{"compound": "Y2NiIn", "space_group": "P4/mmm", "method": "r²SCAN", "computed E_gap [eV]": 0.0}
{"compound": "Y₅AsSb₄", "space_group": "#139", "method": "MACE-MPA-0 (machine-learned potential)", "formation energy [eV atom⁻¹]": -1.2}
{"compound": "MgScPtAg", "space_group": "F-43m", "method": "rSCAN", "mean density of states in a window of roughly ±0.2 eV centred on EF [states/eV per atom]": 0.547, "avg. Fermi velocity vF [10⁵ m/s]": 6.417}
{"compound": "h-BN", "space_group": "P63/mmc", "system": "+3.6% shear strain between [11-20] and [0001]", "method": "QSGW", "remark": "doubtful: the step to a band edge, which was taken from another method's bands, may not hold here", "computed smallest valence-to-conduction band gap at the same k-point [eV]": 7.295, "measured": "BN (hexagonal layered, P63/mmc): smallest direct gap = 6.36 eV (film, 300 K, photocurrent excitation spectroscopy)"}
{"compound": "Cd2HgS2Te", "space_group": "Imm2", "system": "+1.5% biaxial strain in the (010) plane", "method": "PET-OMat-S (machine-learned potential)", "wavenumber of the lowest-lying optical phonon at the Brillouin zone centre (negative if imaginary) [cm-1]": 26.67}
{"compound": "Ba2PtAl2", "space_group": "R-3m", "method": "HSE", "formation energy [eV atom⁻¹]": -0.6}
{"compound": "AlV₂", "space_group": "#63", "system": "at 6 GPa", "method": "r²SCAN", "largest V–ligand distance in the first coordination shell [Å]": 3.121, "relative volume change [%]": -3.319}
{"compound": "vanadium aluminum carbide MAX phase", "system": "-1.5% biaxial strain in the (11-20) plane, other dimensions held", "method": "GGA-PBEsol", "mean density of states in a window of roughly ±0.2 eV centred on EF [states/eV per atom]": 0.527, "strain energy Es [meV/atom]": 7.894, "average in-plane stress (tensile positive) [GPa]": -7.459}
{"compound": "SrCu5", "space_group": "F-43m", "method": "r²SCAN", "ρ [g cm⁻³]": 7.354, "average nearest-neighbor distance [Å]": 2.649, "lattice constant a [Å]": 7.154, "mean interatomic distance between copper and its 6 nearest neighbouring atoms [Å]": 2.616}
{"compound": "NbMo2", "space_group": "Cmcm", "system": "at 6 GPa", "method": "GGA-PBEsol", "mean density of states in a window of roughly ±0.2 eV centred on EF [states/eV per atom]": 0.509}
{"compound": "Sc3RuAg2", "space_group": "P4/mmm", "system": "+2% uniaxial strain along [001]", "method": "GGA-PBEsol", "mean atomic volume [A^3/atom]": 18}
{"compound": "HfBaAs₂", "space_group": "#166", "method": "HSE", "mean density of states in a window of roughly ±0.2 eV centred on EF [states/eV per atom]": 0.090}